formula & space group & system & method & remark & result & expt. \\
\hline
AlBGa$_{2}$P$_{4}$ & P3m1 & - & r²SCAN & without LO-TO splitting & ω$_{max}$(Γ) 694 cm-1 & - \\
AlCuHg$_{2}$Te$_{4}$ & I$\bar{4}$2m & - & LDA & - & C$_{13}$ 52.62 GPa; C$_{33}$ 76.62 GPa; C$_{44}$ 23.52 GPa; Poisson's ratio ν$_{H}$ in the Hill approximation 0.359; polycrystalline longitudinal elastic wave velocity v$_{l}$ 3.496 km s⁻¹; transverse acoustic velocity v$_{T}$ in polycrystalline form 1.641 km s⁻¹ & - \\
TaW$_{5}$ & Cmmm & - & PBEsol & - & DOS within ~0.2 eV of E$_{F}$ 0.369 states/eV per atom; Hill shear modulus 142.3 GPa; VRH Young's modulus 369.4 GPa; Poisson's ratio ν$_{H}$ in the Hill approximation 0.298; polycrystalline longitudinal elastic wave velocity v$_{l}$ 5.087 km s⁻¹; transverse acoustic velocity v$_{T}$ in polycrystalline form 2.730 km s⁻¹ & - \\
InNbO4 & Pnc2 & -1.2% biaxial strain in the (001) plane & DD-r²SCANH & - & calculated band gap E$_{g}$ 5.69 eV & - \\
E-phase NiSiTi & - & - & PBEsol & - & Debye temperature derived from elastic moduli 619.5 K & - \\
Al$_{2}$Ni$_{3}$Si & P4/mmm & - & HSE12 & - & DOS within ~0.2 eV of E$_{F}$ 0.225 states/eV per atom & - \\
Ru$_{3}$Sc$_{2}$Sn & C2/m & - & r²SCAN & - & unit-cell parameter a 7.878 Å; unit-cell parameter b 4.551 Å; c-axis length 5.432 Å; ρ$_{calc}$ 8.729 g/cc; ⟨d$_{NN}$⟩ 2.709 Å; mean bond length at the Ru site for 8-fold coordination 2.763 Å & - \\
SrLiBi & P-6m2 & - & HISS+SOC & - & volume per atom 30.2 Å³/atom & - \\
Li2SiSe3 & Cc & - & HSE06 & - & calculated band gap E$_{g}$ 3.58 eV & - \\
Cd$_{2}$Hg$_{2}$Se$_{5}$Sn & I$\bar{4}$m2 & - & r²SCAN & without LO-TO splitting & ω$_{max}$(Γ) 179 cm-1 & - \\
wolframite-type MgMoO4 & P2/c & - & LDA & doubtful: it includes the strain energy of another functional's geometry & enthalpy of formation -2.69 eV/atom & MgMoO4 (C2/m): formation enthalpy = -329.9 kcal/mol (298 K) \\
PdPtSi$_{4}$Zr$_{4}$ & C2/m & - & PET-OMat-S (machine-learned potential) & - & enthalpy of formation -1.00 eV/atom & - \\
CdPb$_{4}$Te$_{5}$ & I4/m & - & PBEsol & without LO-TO splitting & ω$_{max}$(Γ) 108 cm-1 & - \\
ordered Zn$_{0.75}$Cd$_{0.25}$P$_{2}$ & P1 & - & PBEsol & - & enthalpy of formation -0.21 eV/atom & - \\
chalcopyrite CuGaSe2 & I-42d & - & r²SCAN & - & C$_{44}$ 43.92 GPa; Poisson's ratio ν$_{H}$ in the Hill approximation 0.299; polycrystalline longitudinal elastic wave velocity v$_{l}$ 4.517 km s⁻¹; transverse acoustic velocity v$_{T}$ in polycrystalline form 2.419 km s⁻¹; Debye temperature derived from elastic moduli 287.8 K & Debye temperature = 280 K (chalcopyrite) \\
BaLuO6Br & P312 & - & r²SCAN+D4 & - & enthalpy of formation -1.62 eV/atom & - \\
Ta2FeCoNi4 & Cmmm & - & LDA & doubtful: it includes the strain energy of another functional's geometry & enthalpy of formation -0.29 eV/atom & - \\
chalcopyrite CuBSe2 & I-42d & -4.5% biaxial strain in the (100) plane & PBEsol & - & volume per atom 15.8 Å³/atom & - \\
cadmium telluride & P6$_{3}$/mmc & - & LDA & - & volume per atom 27.0 Å³/atom & CdTe (F-43m): volume = 34.01 Å³/atom (diffraction) \\
BaCdO$_{2}$ & P3$_{1}$21 & - & HSE06 & doubtful & hole effective mass (harmonic mean over directions) 4.004 mₑ & - \\
Ba$_{4}$Bi$_{5}$Zn & C2/m & - & r²SCAN & - & B$_{0}$ 29 GPa & - \\
ScHfZr2 & P4/mmm & - & PBEsol+SOC & - & enthalpy of formation 0.03 eV/atom & - \\
AsCu$_{2}$PSi$_{2}$Zr$_{2}$ & P4mm & - & r²SCAN & - & DOS within ~0.2 eV of E$_{F}$ 0.161 states/eV per atom & - \\
FINa & I4/mmm & - & PBEsol & - & enthalpy of formation -1.68 eV/atom & - \\
Y3Zr3Sb5As & Cm & - & PET-MAD-S 1.6 (machine-learned potential) & - & Hill shear modulus 38.42 GPa; VRH Young's modulus 98.61 GPa; highest Gamma-point phonon wavenumber of the calculated cell 218.8 cm-1; alloy formation enthalpy from the R$\bar{3}$m parent compounds YZrSb$_{2}$ and YZrAs$_{2}$ -1.586 meV per atom; Poisson's ratio ν$_{H}$ in the Hill approximation 0.283; polycrystalline longitudinal elastic wave velocity v$_{l}$ 4.435 km s⁻¹ & - \\
HfZr2SiC4 & P3m1 & +1.5% biaxial strain in the (11-20) plane & LDA & - & energy difference ΔE with respect to the unstrained lattice 5.271 meV per atom; mean in-plane stress (negative in compression) 4.241 GPa & - \\
SrSnTe2 & Cm & - & PBEsol & without LO-TO splitting & ω$_{max}$(Γ) 147 cm-1 & - \\
ScAgCuIn & F-43m & - & LDA & without LO-TO splitting & ω$_{max}$(Γ) 223 cm-1 & - \\
wolframite-type NiMoO4 & P2/c & -2% biaxial strain in the (010) plane & PBEsol & not the ground state; without LO-TO splitting & ω$_{max}$(Γ) 804 cm-1 & unstrained NiMoO4 (P2/c): highest zone-centre phonon = 852 cm⁻¹ (polycrystal, 295 K, Raman spectroscopy) \\
ordered Na$_{0.5}$Li$_{0.5}$O & P6$_{3}$/mmc & - & LDA & - & ε(0) 5.9 & - \\
Al$_{2}$InN$_{3}$ & P$\bar{3}$m1 & pressure: 6 GPa & PBEsol & - & calculated band gap E$_{g}$ 2.65 eV & - \\
B19 NbPt & - & uniaxial strain ε = +0.8% along [001] & r²SCAN+D3(BJ) & - & DOS within ~0.2 eV of E$_{F}$ 0.814 states/eV per atom; mean carrier speed at the Fermi energy 4.266 10⁵ m/s; energy difference ΔE with respect to the unstrained lattice 1.082 meV per atom; uniaxial tensile stress (negative in compression) 2.658 GPa & - \\